Calculated properties

When Hf4AlN3 (P63/mmc) (+1% biaxial strain in the (0001) plane) is calculated with DFT-PBEsol, the density of states within about 0.4 eV of the Fermi level is 0.226 states/eV per atom, the energy relative to the unstrained cell is 3.178 meV/atom and the mean in-plane stress, positive in tension is 3.938 GPa.

We ran DFT (LDA) on Ge₆SiC₅ (Cm) (under 4 GPa pressure) and found that its density of states within about 0.4 eV of the Fermi level is 0.196 states/eV per atom.

When D03 Fe3Ga (Fm-3m) (spins alternating (110) planes) is calculated with TPSS, the density of states within about 0.4 eV of the Fermi level is 0.990 states/eV per atom and the largest spin moment on one atom is 2.209 μB. As measured, Fe3Ga (Fm-3m) has an ordered moment of 1.7 μB (for Fe).

When Ru2CoNiSi8 (Cm) (-2% uniaxial strain along [010]) is calculated with DFT-PBE, the density of states within about 0.4 eV of the Fermi level is 0.286 states/eV per atom.

We ran DFT (LDA) on intermetallic AuAg₃Sn₄ (Pmma) and found that its density of states within about 0.4 eV of the Fermi level is 0.363 states/eV per atom.

We ran rev-vdW-DF2 on PdPt₇GeSi₇ (Pm) and found that its density of states within about 0.4 eV of the Fermi level is 0.275 states/eV per atom.

When FeCoSn2 (P2/m) is calculated with DFT (LDA), the density of states within about 0.4 eV of the Fermi level is 0.967 states/eV per atom, the spin polarisation near the Fermi level is -42.70 % and the largest spin moment on one atom is 1.376 μB.

When ZrTi₃Si₄ (zirconium titanium silicide) (Pm) is calculated with DFT-PBEsol, the density of states within about 0.4 eV of the Fermi level is 0.390 states/eV per atom and the energy relative to the P21/m order is -0.586 meV/atom.

We ran optB88-vdW on Ba₂LaCu₃O₇ (La-123) (Pmmm) (remark: doubtful) and found that its density of states within about 0.4 eV of the Fermi level is 0.387 states/eV per atom.

When TiCrCN (Pmmm) is calculated with r²SCAN+rVV10, the density of states within about 0.4 eV of the Fermi level is 0.069 states/eV per atom and the largest spin moment on one atom is 2.575 μB.

We ran DFT-PBEsol on NbMo7N8 (P3m1) and found that its density of states within about 0.4 eV of the Fermi level is 0.436 states/eV per atom.

We ran vdW-DF-C09 on MoSe₃ (molybdenum triselenide) (Imma) and found that its density of states within about 0.4 eV of the Fermi level is 0.634 states/eV per atom.